Within PET-OMat-S (machine-learned potential), SrPb5Te6 (C2/m, #12) (remark: without LO-TO splitting) is found to have a highest-frequency Γ mode without LO–TO splitting of 115 cm^-1.
Within SevenNet-l3i5 (machine-learned potential), GeSb3 (R-3m, #166) (remark: without LO-TO splitting) is found to have a highest-frequency Γ mode without LO–TO splitting of 153 cm^-1.
Within DFT (r2SCAN), ordered Mg0.2Cd0.8O (I4/m, #87) (remark: without LO-TO splitting) is found to have a highest-frequency Γ mode without LO–TO splitting of 443 cm^-1.
gallium(III) arsenide (+1.2% uniaxial strain parallel to [111]) was studied in GFN1-xTB (tight binding) (remark: without LO-TO splitting), where its highest-frequency Γ mode without LO–TO splitting equals 212 cm^-1. Experimentally, unstrained GaAs (F-43m) has a highest zone-centre phonon of 268.2 cm⁻¹ (far-infrared ellipsometry).